Simulation summary

Zr4TiGa in P4/mmm by PET-OMAD-S (machine-learned potential) -> volume 20.0 Å3/atom
In3GaP3As in Amm2, no. 38, +1% biaxial strain in the (001) plane by DFT-HSE06 -> theoretical E_g^dir 1.128 eV, strain energy per atom 1.561 meV/atom, average in-plane stress (σ_xx + σ_yy)/2 (tensile > 0) 0.992 GPa
BaAg2AuZn in I4mm, no. 107 by DFT-HSE06 -> mean density of states in a window of roughly ±0.2 eV centred on E_F 0.383 states/eV per atom
chalcopyrite MgSiAs2 by PET-OMAD-S (machine-learned potential) -> average κ_L at 300 K 8.355 W/m-K, phonon thermal conductivity κ_ph in the plane normal to c at 300 K 8.561 W/m-K, κ_L,c(300 K) 7.944 W/m-K, orientation-averaged phonon thermal conductivity at 300 K for isotopically pure material 8.437 W/m-K
Be2ZnCdSe4 in Pc, no. 7 by DFT-HSE06 (remark: without LO-TO splitting) -> highest-frequency Γ mode without LO–TO splitting 514 cm⁻¹
In4P3Bi in P-43m, no. 215, on the lattice of In4As3Bi by DFT-PBEsol (remark: without LO-TO splitting) -> highest-frequency Γ mode without LO–TO splitting 256 cm⁻¹
NiNb2O6 in C2/m, no. 12 by DFT-PBEsol -> volume 11.8 Å3/atom; vs observed: NiNb2O6 (Pbcn): volume 11.16 Å³/atom (diffraction)
Sc2Rh4ZnGa in P4/mmm by DFT-r2SCAN -> mean density of states in a window of roughly ±0.2 eV centred on E_F 0.307 states/eV per atom
CaRu2Ga3 in P6/mmm, no. 191 by DFT-r2SCAN -> cell parameter a 5.509 Å, cell parameter along the c axis 3.971 Å, density 7.180 g/cc, mean nearest-neighbor separation 2.650 Å
Pt in Fm-3m, +2% uniaxial strain along [111] by WC -> theoretical E_gap 0.00 eV; vs observed: unstrained Pt (Fm-3m): band gap 0 eV (a metal, no gap)
MoWO6 in P-1 by BEEF-vdW -> enthalpy of formation -2.06 eV/atom
LiInS2 in I4/mcm, no. 140 by PET-OMAD-S (machine-learned potential) -> enthalpy of formation -0.78 eV/atom
Hg4Se3Te in R3m, no. 160 by Stillinger-Weber (force field) -> volume 29.5 Å3/atom
La2ScRhZn2 in I4/mmm by PET-MAD-S 1.6 (machine-learned potential) -> volume 22.5 Å3/atom
Ca2AuB in R3m, no. 160 by mBEEF (remark: doubtful: it includes the strain energy of another functional's geometry) -> enthalpy of formation -0.16 eV/atom
H4GeNCl3 in R3, no. 146, at 0.5 GPa by evGW@r²SCAN -> theoretical E_gap 4.96 eV